At the HSE06@PBE level, CdTe₃Zn₂ (space group C222₁) (+2.25% equibiaxial strain in (100)) shows a calculated minimum direct band gap of 1.573 eV.
According to PBE0@PBE, a nanosheet of ordered W₀.₅Mo₀.₅Te₂ (under an in-plane biaxial strain of +1%) has an electron affinity (EA) of 3.06 eV.
At the GGA-PBEsol level, BaFe2S4 (space group P6322) (+1% uniaxial strain along [11-20]) shows a calculated VBM–CBM gap of 0.45 eV.
According to HSE, a sheet of SnSSe has a calculated VBM–CBM gap of 1.70 eV.
At the GGA-PBEsol level, rutile SnO2 (space group P42/mnm) (+1.5% uniaxial strain along [100]) (remark: doubtful) shows a lowest q = 0 optical phonon frequency ν_opt (minus sign if imaginary) of 108.6 cm⁻¹.
At the GGA-PBEsol level, HfCo5NiGe6 (space group Cmm2) (at 10 GPa) shows a net magnetic moment μ of 0.02 μB/atom.
According to PET-OMAD-S (machine-learned potential), ordered Al₀.₂₅In₀.₇₅N (space group Pm-3m) has a Voigt–Reuss–Hill shear modulus of 113.7 GPa, a VRH Young's modulus of 284.3 GPa, a stiffness matrix element C11 of 295.9 GPa, a stiffness matrix element C12 of 136.8 GPa, a stiffness matrix element C44 of 144.4 GPa and a Poisson's ratio (Voigt–Reuss–Hill average) of 0.250.
According to GGA-PBE, B₂InP₃ (space group R3) ((11-20) plane strained biaxially by +2%, remaining dimensions unchanged) has a calculated minimum direct band gap of 0.461 eV.
According to GGA-PBEsol, CaMn₂Sb₂ (space group P-3m1) ((0001) plane strained biaxially by -2.4%, remaining dimensions unchanged) has a net magnetic moment μ of 0.00 μB/atom.
When O2Ti (P42/mnm) is measured, the volume is 10.39 Å³/atom (300 K, diffraction). According to GGA-PBE, O₂Ti (space group C2/c) has a volume of 16.8 A^3/atom.
According to GGA-PBEsol, AuMnAs (space group P4/nmm) (remark: not the ground state) has a maximum spin magnetic moment on a single atom of 3.523 μB.
At the GGA-PBE level, O₆PbSrTi₂ (space group Pmm2) (pressure: 4 GPa) (remark: doubtful) shows a hole effective mass (harmonic mean over directions) of 1.475 m₀.
Experiment gives BiFeO3 (perovskite) a saturation moment per atom of 0.01 μB (in a saturating field, 5 K, weak ferromagnetism of canted antiferromagnet, epitaxial film, SQUID magnetometry). At the LAK level, cubic perovskite BiFeO₃ shows a net magnetic moment μ of 0.95 μB/atom.
According to GGA-PBEsol, AuCuSn2 (space group Pmma) has a volume of 20.5 A^3/atom.
At the HSE level, a nanosheet of HfS₂Se₂Sn (in-plane uniaxial ε = +1.6%, ⊥ shortest lattice translation) (remark: doubtful) shows an ionization potential of 6.49 eV.
According to GGA-PBEsol, ordered In₀.₅Al₀.₅P (space group P-4m2) (under uniaxial strain of -0.5% in the [001] direction) has an εs of 12.1.